Calculated properties

Formula & Space group & System & Method & Result & measured \\
\hline
Na$_2$Co$_2$Si$_2$O$_7$ & No. 40 & - & r2SCAN & net magnetic moment 0.0 μB/atom & - \\
CsCl-type sodium bromide & No. 221 & - & PBE & mean electronic relative permittivity 3.150; long-wavelength refractive index (mean over directions) 1.775; birefringence (extraordinary less ordinary index) 0.000 & NaBr (Fm-3m): refractive index 1.642 (at 589 nm); NaBr (NaCl structure, Fm-3m): electronic permittivity 2.62 (square of refractive index) \\
cuprite (dicopper oxide) & - & - & HSE06 & calculated smallest direct gap 2.080 eV & band gap 2.17 eV (0 K, direct) \\
PtTe & P63/mmc & - & LDA & volume 21 Å³/atom & volume 19.93 Å³/atom (diffraction) \\
ordered NiGe$_{0.5}$Si$_{0.5}$ & No. 11 & -1% biaxial strain parallel to (001) & PBEsol & volume 12 Å³/atom & - \\
La2CdSe4 & I-42d & - & PET-MAD-S 1.6 (machine-learned potential) & volume 27 Å³/atom & - \\
IrRhCo2 & P2/m & - & r2SCAN & net magnetic moment 1.4 μB/atom & - \\
HfZr2TiSi4 & Pm & +3% biaxial strain in the (001) plane & PBE & longest distance from Ti to its first shell of neighbours 2.878 Å; strain normal to the (001) plane -2.352 % & - \\
YSc$_2$Ga$_2$N$_5$ & No. 44 & in the unit cell of YSc$_2$In$_2$N$_5$ & AM05 & mean electron effective mass 0.15 m_e & - \\
cubic strontium titanium oxide & - & +2.25% uniaxial deformation along [111] & GW (G₀W₀@PBEsol) & calculated smallest direct gap 3.529 eV & unstrained SrTiO3 (perovskite, Pm-3m): smallest direct gap 3.75 eV (ellipsometry) \\
Al4PAs3 & Pm & - & PBE+D3(BJ) & volume 22 Å³/atom & - \\
Sr$_2$SbNbO$_6$ & No. 38 & - & MACE-MPA-0 (machine-learned potential) & lowest optical phonon at the zone centre (negative if imaginary) -88.07 cm⁻¹ & - \\